Compound & Space group & Case & Functional & Remark & Result & lab value \\
\hline
NiRhPdGa & F-43m & - & r²SCAN & - & elastic constant C12 191.3 GPa; elastic constant C44 115.5 GPa; largest spin moment on one atom 0.828 μB; Poisson's ratio (Hill average) 0.378 & - \\
CsCl-type plutonium monosulfide & - & - & GGA-PBEsol & - & elastic constant C12 58.78 GPa; elastic constant C44 48.09 GPa; Poisson's ratio (Hill average) 0.274; longitudinal speed of sound in a polycrystal 3.661 km/s; transverse speed of sound in a polycrystal 2.042 km/s; elastic Debye temperature 252.7 K & - \\
MnSeTe & P3m1 & - & r2SCAN+rVV10 & - & elastic constant C12 26.98 GPa; elastic constant C13 27.09 GPa; elastic constant C33 34.54 GPa; elastic constant C44 10.47 GPa; largest spin moment on one atom 3.597 μB; Poisson's ratio (Hill average) 0.320 & - \\
Sc2MnGa & P4/mmm & - & GGA-PBEsol & - & elastic constant C12 86.05 GPa; elastic constant C13 67.45 GPa; elastic constant C33 104.9 GPa; elastic constant C44 69.41 GPa; largest spin moment on one atom 1.538 μB; Poisson's ratio (Hill average) 0.287 & - \\
NbFe₂Si & Fm-3m & - & GGA-PBEsol & - & elastic constant C12 249.0 GPa; elastic constant C44 89.52 GPa; largest spin moment on one atom 0.561 μB; Poisson's ratio (Hill average) 0.427 & - \\
CrCd₃ & Pm-3m & - & GGA-PBEsol & not the ground state & elastic constant C12 66.33 GPa; elastic constant C44 43.42 GPa; largest spin moment on one atom 3.550 μB; Poisson's ratio (Hill average) 0.339; longitudinal speed of sound in a polycrystal 3.618 km/s; transverse speed of sound in a polycrystal 1.788 km/s & - \\
MnAl₂ & P4/mmm & with the lattice vectors of MnGa₂ & GGA-PBEsol & - & elastic constant C12 9.76 GPa; elastic constant C13 50.84 GPa; elastic constant C33 181.1 GPa; elastic constant C44 79.12 GPa; largest spin moment on one atom 1.276 μB; Poisson's ratio (Hill average) 0.212 & - \\
InSbS2 & P4/mmm & - & r²SCAN & - & elastic constant C12 51.08 GPa; elastic constant C44 11.46 GPa; longitudinal speed of sound in a polycrystal 4.053 km/s & - \\
UPtSn & F-43m & - & GGA-PBEsol & - & elastic constant C12 92.93 GPa; elastic constant C44 34.31 GPa; largest spin moment on one atom 1.829 μB; Poisson's ratio (Hill average) 0.357; longitudinal speed of sound in a polycrystal 3.735 km/s; transverse speed of sound in a polycrystal 1.763 km/s & - \\
CoNi₂Ge & P4/mmm & - & LDA & - & elastic constant C12 205.7 GPa; elastic constant C13 180.3 GPa; elastic constant C33 359.7 GPa; elastic constant C44 135.8 GPa; largest spin moment on one atom 0.392 μB; magnetocrystalline anisotropy (positive for an easy axis) 0.028 meV/atom & - \\
NbMn₂Fe & P4/mmm & - & rVV10 & - & elastic constant C12 162.0 GPa; elastic constant C13 154.5 GPa; elastic constant C33 333.7 GPa; elastic constant C44 72.06 GPa; largest spin moment on one atom 2.094 μB; magnetocrystalline anisotropy (positive for an easy axis) -0.105 meV/atom & - \\
Heusler Co₂FeGe & Fm-3m & - & LDA & - & elastic constant C12 228.8 GPa; elastic constant C44 124.6 GPa; largest spin moment on one atom 2.623 μB; Poisson's ratio (Hill average) 0.417; longitudinal speed of sound in a polycrystal 5.496 km/s; transverse speed of sound in a polycrystal 2.078 km/s & - \\
TiTaFeCo & F-43m & - & GGA-PBEsol & - & elastic constant C12 165.0 GPa; elastic constant C44 68.09 GPa; largest spin moment on one atom 1.004 μB; magnetocrystalline anisotropy (positive for an easy axis) 0.000 meV/atom; magnetocrystalline anisotropy per volume (positive for an easy axis) 0.000 MJ/m³; orbital moment of the most magnetic element 0.057 μB & - \\
CoIn & Pm-3m & - & GGA-PBEsol & - & elastic constant C12 133.3 GPa; elastic constant C44 92.63 GPa; largest spin moment on one atom 0.354 μB; Poisson's ratio (Hill average) 0.336; longitudinal speed of sound in a polycrystal 4.753 km/s; transverse speed of sound in a polycrystal 2.363 km/s & - \\
VCrMnGe & F-43m & - & r²SCAN & doubtful & elastic constant C12 152.0 GPa; elastic constant C44 131.2 GPa; largest spin moment on one atom 1.854 μB; Poisson's ratio (Hill average) 0.288; longitudinal speed of sound in a polycrystal 6.383 km/s; transverse speed of sound in a polycrystal 3.483 km/s & - \\
VFeCo₆ & P-6m2 & - & GGA-PBEsol & doubtful & elastic constant C12 145.4 GPa; elastic constant C13 36.43 GPa; elastic constant C33 260.3 GPa; elastic constant C44 105.9 GPa; Poisson's ratio (Hill average) 0.201; longitudinal speed of sound in a polycrystal 5.780 km/s & - \\
TiIrCoCu & F-43m & - & r²SCAN & - & elastic constant C12 185.7 GPa; elastic constant C44 106.3 GPa; largest spin moment on one atom 1.444 μB; Poisson's ratio (Hill average) 0.385 & - \\
ReRuFeAl & F-43m & - & optPBE-vdW & - & elastic constant C12 224.9 GPa; elastic constant C44 102.1 GPa; largest spin moment on one atom 1.568 μB; Poisson's ratio (Hill average) 0.417 & - \\
FeAlGe & I4mm & - & r²SCAN & - & elastic constant C12 122.4 GPa; elastic constant C13 106.6 GPa; elastic constant C33 268.9 GPa; elastic constant C44 127.3 GPa; largest spin moment on one atom 1.297 μB; Poisson's ratio (Hill average) 0.253 & - \\
MoMnIrGe & F-43m & - & r²SCAN & doubtful & elastic constant C12 161.8 GPa; elastic constant C44 112.3 GPa; largest spin moment on one atom 3.266 μB; orbital moment of the most magnetic element 0.049 μB; Poisson's ratio (Hill average) 0.303; longitudinal speed of sound in a polycrystal 5.283 km/s & - \\
Fe₂Al & P-3m1 & - & GGA-PBEsol & - & elastic constant C12 120.2 GPa; elastic constant C13 70.81 GPa; elastic constant C33 354.1 GPa; elastic constant C44 79.49 GPa; largest spin moment on one atom 2.143 μB; Poisson's ratio (Hill average) 0.291 & - \\
VCuZn2 & P4/mmm & - & N12 & not the ground state & elastic constant C12 87.40 GPa; elastic constant C13 98.05 GPa; elastic constant C33 146.0 GPa; elastic constant C44 92.71 GPa; largest spin moment on one atom 0.779 μB; Poisson's ratio (Hill average) 0.291 & - \\
Mn₂SbBi & R-3m & with the lattice vectors of Sc₂SbBi & GGA-PBEsol & - & elastic constant C12 17.72 GPa; elastic constant C13 21.94 GPa; elastic constant C33 46.15 GPa; elastic constant C44 21.38 GPa; largest spin moment on one atom 4.114 μB; Poisson's ratio (Hill average) 0.267 & - \\
Heusler Co₂FeGa & - & - & LDA & - & elastic constant C12 202.6 GPa; elastic constant C44 152.6 GPa; largest spin moment on one atom 2.661 μB; Poisson's ratio (Hill average) 0.318; longitudinal speed of sound in a polycrystal 6.253 km/s; transverse speed of sound in a polycrystal 3.228 km/s & - \\
VRuCoIn & P4mm & - & r²SCAN & - & elastic constant C12 116.5 GPa; elastic constant C13 132.7 GPa; elastic constant C33 239.4 GPa; elastic constant C44 97.02 GPa; largest spin moment on one atom 1.378 μB; Poisson's ratio (Hill average) 0.286 & - \\
ScMnPd₂ & P4/mmm & - & GGA-PBEsol & - & elastic constant C12 91.41 GPa; elastic constant C13 127.0 GPa; elastic constant C33 216.1 GPa; elastic constant C44 79.27 GPa; largest spin moment on one atom 3.605 μB; magnetocrystalline anisotropy (positive for an easy axis) -0.049 meV/atom & - \\
VMnNi₂ & I4/mmm & - & r²SCAN & doubtful & elastic constant C12 143.5 GPa; elastic constant C13 126.1 GPa; elastic constant C33 312.9 GPa; elastic constant C44 136.0 GPa; largest spin moment on one atom 3.177 μB; Poisson's ratio (Hill average) 0.265 & - \\
NbRu₂Fe & P4/mmm & - & r²SCAN & - & elastic constant C12 189.0 GPa; elastic constant C13 152.3 GPa; elastic constant C33 377.4 GPa; elastic constant C44 95.39 GPa; largest spin moment on one atom 3.451 μB; orbital moment of the most magnetic element 0.062 μB & - \\
Co & Fm-3m & - & r²SCAN & - & elastic constant C12 176.4 GPa; elastic constant C44 169.6 GPa; largest spin moment on one atom 1.879 μB; Poisson's ratio (Hill average) 0.282; longitudinal speed of sound in a polycrystal 6.311 km/s; transverse speed of sound in a polycrystal 3.478 km/s & C12 160 GPa (298 K), C44 92 GPa (298 K), Poisson's ratio 0.337 (β (fcc), 298 K); Co (P63/mmc): transverse speed of sound 3000 m/s; Co (cubic close-packed (fcc), nanocrystalline, Fm-3m): ordered moment 1.8 μB (film, 21.6 nm, for Co, 300 K, SQUID magnetometry); Co (fcc + hcp): longitudinal speed of sound 5.749 km/s (polycrystal, cast, mixed 33% fcc and 67% hcp) \\
BaLuMn₂O₆ & P4/mmm & - & GGA-PBEsol & - & elastic constant C12 127.3 GPa; elastic constant C13 105.8 GPa; elastic constant C33 320.2 GPa; elastic constant C44 97.66 GPa; Poisson's ratio (Hill average) 0.265; longitudinal speed of sound in a polycrystal 6.323 km/s & - \\
Ag₄InBi & F-43m & - & GGA-PBEsol & - & elastic constant C12 78.34 GPa & - \\
TiTaFeRh & F-43m & - & r²SCAN & - & elastic constant C12 159.0 GPa; elastic constant C44 65.98 GPa; largest spin moment on one atom 1.975 μB; Poisson's ratio (Hill average) 0.354; longitudinal speed of sound in a polycrystal 5.149 km/s; transverse speed of sound in a polycrystal 2.448 km/s & - \\